| Crystal | Space group | Case | measured | Functional | Remark | Result |
|---|---|---|---|---|---|---|
| CsSnClIBr | P4/mmm, tetragonal | uniaxial strain ε = -1.2% along [100] | - | DFT-r2SCAN | - | cell volume per atom 41 Å³ per atom |
| Ga2PAs | P3m1, trigonal | P3m1-type order, 33% pairs of dissimilar atoms | - | DFT-r2SCAN | - | energy relative to the P3m1 ordering with 17% unlike pairs 0.080 meV/atom |
| bcc Fe | Im-3m | - | saturation moment per atom 2.2 μB (bulk) | DFT-PBE | - | total magnetic moment per atom 2.2 μB per atom |
| Ag3Pt | Pm-3m, cubic | +2.25% equibiaxial strain in (001), other strain components zero | - | PET-OMAD-S (machine-learned potential) | - | E(ε) − E(0) 13.74 meV/atom; average in-plane stress (tensile positive) 5.879 GPa |
| Pb5C4Ge | R3m, rhombohedral | - | - | DFT (LDA) | - | cell volume per atom 20 Å³ per atom |
| ScTiBiAlO6 | R3, rhombohedral | +0.8% biaxial strain parallel to (0001) | - | CHGNet 0.3.0 (machine-learned potential) | - | cell volume per atom 12 Å³ per atom |
| HfSiC2 | P3m1, trigonal | - | - | MACE-MPA-0 (machine-learned potential) | doubtful: it relaxed to a cell whose proportions differ from the given one's by over 8% | elastic stiffness constant C44 50.72 GPa |
| Pb2NbTiO6 | P4/mmm, tetragonal | - | - | DFT-r2SCAN | - | formation energy -2.4 eV per atom |
| PbZnSSe | R3m, rhombohedral | - | - | DFT (LDA) | - | calculated lowest direct bandgap 1.466 eV |
| FeCo4 | I4/mmm, tetragonal | uniaxial strain ε = +2% along [100] | - | LAK | - | calculated energy band gap 0.0 eV |
| Ga2AlAs2Sb | Imm2, orthorhombic | - | - | PBE0@PBE | - | calculated energy band gap 1.7 eV |
| WGeSi2O8 | C2/m, monoclinic | - | - | DFT-PBEsol | - | formation energy -2.2 eV per atom |
| NbWS2Te2 | P-6m2 | +5.4% shear strain between [11-20] and [1-100] | - | SCAN | - | calculated energy band gap 0.0 eV |
| TiCo2NiSi2 | Pmc2_1, orthorhombic | - | - | DFT-PBEsol | - | unit-cell edge length a 3.516 Å; lattice parameter b 7.562 Å; length of lattice vector c 5.158 Å; crystallographic density Dx 6.794 g/cc; ⟨dNN⟩ 2.345 Å; minimum distance from Ti to its nearest neighbors 2.487 Å |
| Zn5S4Te | I-4m2, tetragonal | - | - | DFT (LDA) | - | calculated lowest direct bandgap 1.180 eV |
| WC-type NbN | - | pressure: 6 GPa | NbN (P-6m2) at ambient pressure: volume 10.44 Å³/atom (diffraction) | DFT-r2SCAN | - | cell volume per atom 11 Å³ per atom |
| RuNiCo | P3m1, trigonal | - | - | DFT-PBEsol | doubtful | cell volume per atom 12 Å³ per atom |
| IrV3O6 | R3m, rhombohedral | +3% equibiaxial strain in (0001), other strain components zero | - | DFT-PBE | - | ⟨dNN⟩ 1.794 Å; minimum distance from O to its nearest neighbors 1.722 Å; maximum distance from O to its first-shell neighbors 1.899 Å |
| KScHf2O6 | Amm2 | - | - | HSEsol | - | calculated lowest direct bandgap 5.487 eV |
| ZrSi5N8 | I-4, tetragonal | - | - | WC | - | electron effective mass 1.01 m₀ |
| Zn4Se3S | Pm-3m, cubic | - | - | DFT-PBE | - | D(E) averaged from about 0.2 eV below to about 0.2 eV above EF 0.258 states/eV per atom |
| Mo2S3Te | P3m1 | - | - | DFT (LDA) | - | calculated energy band gap 0.3 eV |
| Li8SnO6 | P63cm | - | - | DFT-HSE06 | - | calculated lowest direct bandgap 4.251 eV |
| PbCdSSe | Pmm2, orthorhombic | - | - | PET-OMAD-S (machine-learned potential) | - | wavenumber of the lowest-lying optical phonon at the Brillouin zone centre (negative if imaginary) 41.40 cm⁻¹ |
| YAl7N8 | P4/mmm | - | - | DFT-PBEsol | doubtful: the gap is so narrow that the bands may be inverted | electron effective mass 0.10 m₀ |
| K2Zn6O7 | P4_2/mnm, tetragonal | - | - | MACE-MPA-0 (machine-learned potential) | - | wavenumber of the lowest-lying optical phonon at the Brillouin zone centre (negative if imaginary) -46.52 cm⁻¹ |
| TiZr2O6 | P-3m1 | on the lattice of HfZr2O6 | - | HSEsol | - | calculated energy band gap 3.3 eV |
| Ag4ClI3 | P3m1, trigonal | - | - | PBE+D3(BJ) | - | elastic stiffness constant C13 12.14 GPa; elastic stiffness constant C33 28.30 GPa; elastic stiffness constant C44 6.00 GPa |
| ScGa3Al2As6 | P3m1, trigonal | - | - | DFT-HSE06 | - | calculated lowest direct bandgap 1.745 eV |
| MnVO4 | Cmcm, orthorhombic | uniaxial strain ε = +3% along [100] | - | MACE-MPA-0 (machine-learned potential) | doubtful: it relaxed to a cell whose proportions differ from the given one's by over 8% | cell volume per atom 13 Å³ per atom |
| SnSiO4 | I4_1md, tetragonal | - | - | HSE06@PBE | - | calculated energy band gap 4.0 eV |
| MgCl2 | Fm-3m, cubic | - | MgCl2 (R-3m): band gap 9.2 eV | HSE06@PBE | - | calculated energy band gap 4.7 eV |